Simulation summary

At the PBEsol level, FeO (Fm-3m, no. 225) ((001) biaxial strain, ε = -1%) shows a volume of 9 Å³ per atom. In experiments on unstrained FeO (Fm-3m), the volume is 10.12 Å³/atom (298 K, diffraction).
According to rSCAN, hcp Rh (P63/mmc, no. 194) (3 GPa) has a volume of 14 Å³ per atom. When Rh (Fm-3m) at ambient pressure is measured, the volume is 13.75 Å³/atom (diffraction).
At the PET-OMAD-S (machine-learned potential) level, Ag2Hg (I4/mmm, no. 139) shows a volume of 18 Å³ per atom.
At the r2SCAN level, LaPbAlNbO6 (F-43m, no. 216) ((001) biaxial strain, ε = -3%) shows a volume of 12 Å³ per atom.